Simulation summary

compound, space group, case, functional, result, lab value
HfZrO4, P21/m, +2.4% biaxial strain in the (010) plane, PBE, lattice constant a 5.373 Å; b-axis lattice constant 3.542 Å; lattice parameter c 7.389 Å; D_calc 7.881 g/cm3; mean nearest-neighbour distance 2.064 Å; distance from hafnium to the closest atom in its first coordination shell 2.056 Å, -
AlInScN₃, "P3m1, trigonal", -, PBEsol, lattice constant a 3.122 Å; lattice parameter c 7.612 Å; D_calc 5.913 g/cm3; mean nearest-neighbour distance 2.171 Å; distance from scandium to the closest atom in its first coordination shell 2.204 Å; largest Sc–ligand distance in the first coordination shell 2.218 Å, -
AlGaCr₄C₂, "P6̄m2, hexagonal", -, PBEsol, lattice constant a 2.821 Å; lattice parameter c 12.50 Å; D_calc 6.339 g/cm3; mean nearest-neighbour distance 2.114 Å, -
Zn₄CdMg₃O₈, "Pm, monoclinic", (001) plane strained biaxially by -1.2%, r2SCAN, lattice constant a 5.176 Å; b-axis lattice constant 6.542 Å; lattice parameter c 5.768 Å; D_calc 4.888 g/cm3; mean nearest-neighbour distance 1.970 Å; distance from cadmium to the closest atom in its first coordination shell 2.158 Å, -
Al₂B₃N₂P₃, "Cm, monoclinic", +1.5% [010] uniaxial strain, LDA, lattice constant a 19.27 Å; b-axis lattice constant 3.049 Å; lattice parameter c 4.080 Å; D_calc 2.929 g/cm3; mean nearest-neighbour distance 1.768 Å; distance from nitrogen to the closest atom in its first coordination shell 1.493 Å, -
Hf₄CP₄, "I4/mmm, tetragonal", (001) plane strained biaxially by -2.4%, PBEsol, lattice constant a 4.445 Å; lattice parameter c 20.84 Å; D_calc 6.855 g/cm3; mean nearest-neighbour distance 2.407 Å; distance from hafnium to the closest atom in its first coordination shell 2.223 Å; largest Hf–ligand distance in the first coordination shell 2.521 Å, -
FeB₂, "P6/mmm, hexagonal", -2.4% [0001] uniaxial strain, PBEsol, lattice constant a 3.056 Å; lattice parameter c 2.593 Å; D_calc 6.136 g/cm3; mean nearest-neighbour distance 1.906 Å; distance from boron to the closest atom in its first coordination shell 1.764 Å; largest B–ligand distance in the first coordination shell 1.764 Å, "unstrained FeB2 (P6/mmm): a = 3.045, c = 3.035 Å (diffraction)"
TlZnScC₂, "P4̄m2, tetragonal", P = 15 GPa, PBE, lattice constant a 3.724 Å; lattice parameter c 5.272 Å; D_calc 7.692 g/cm3; mean nearest-neighbour distance 2.211 Å; distance from carbon to the closest atom in its first coordination shell 2.160 Å; largest C–ligand distance in the first coordination shell 2.160 Å, -
VLuSi₂, "Cmmm, orthorhombic", -, PBE, lattice constant a 5.358 Å; b-axis lattice constant 18.38 Å; lattice parameter c 8.191 Å, -
Cu₄KAs₂, "R3̄m, rhombohedral", (0001) plane strained biaxially by +3%, PBE, lattice constant a 4.265 Å; lattice parameter c 25.80 Å; D_calc 5.433 g/cm3; mean nearest-neighbour distance 2.622 Å; distance from copper to the closest atom in its first coordination shell 2.468 Å; largest Cu–ligand distance in the first coordination shell 3.124 Å, "unstrained Cu4KAs2 (CaCu4P2 type, R-3m): a = 4.12, c = 25.956 Å"
ZnPdTi₂, "P4/mmm, tetragonal", (001) plane strained biaxially by +1%, PBEsol, lattice constant a 3.231 Å; lattice parameter c 5.812 Å; D_calc 7.322 g/cm3; mean nearest-neighbour distance 2.704 Å; distance from zinc to the closest atom in its first coordination shell 2.700 Å; largest Zn–ligand distance in the first coordination shell 3.231 Å, -
BiLa₂MgO₆, "R3̄, rhombohedral", -, PBEsol, lattice constant a 5.900 Å; lattice parameter c 13.94 Å; D_calc 7.194 g/cm3; mean nearest-neighbour distance 2.148 Å, -
PdSeS, P21/c, -, rev-vdW-DF2, lattice constant a 5.740 Å; b-axis lattice constant 7.561 Å; lattice parameter c 5.652 Å; D_calc 5.888 g/cm3; mean nearest-neighbour distance 2.301 Å; β (conventional cell) 90.53 degrees, -
Cd4S2SeTe, P3m1, -, PBE, lattice constant a 4.363 Å; lattice parameter c 14.28 Å; D_calc 5.082 g/cm3; mean nearest-neighbour distance 2.633 Å, -
Ga₂NP, "P3m1, trigonal", (0001) plane strained biaxially by +1.5%, PBEsol, lattice constant a 3.566 Å; lattice parameter c 17.21 Å; D_calc 4.848 g/cm3; mean nearest-neighbour distance 2.093 Å; distance from phosphorus to the closest atom in its first coordination shell 2.258 Å; largest P–ligand distance in the first coordination shell 2.364 Å, -
AlNi₄Y, "P6̄m2, hexagonal", -, PBE, lattice constant a 5.064 Å; lattice parameter c 3.865 Å; D_calc 6.784 g/cm3; mean nearest-neighbour distance 2.501 Å; distance from aluminum to the closest atom in its first coordination shell 2.435 Å; largest Al–ligand distance in the first coordination shell 2.435 Å, -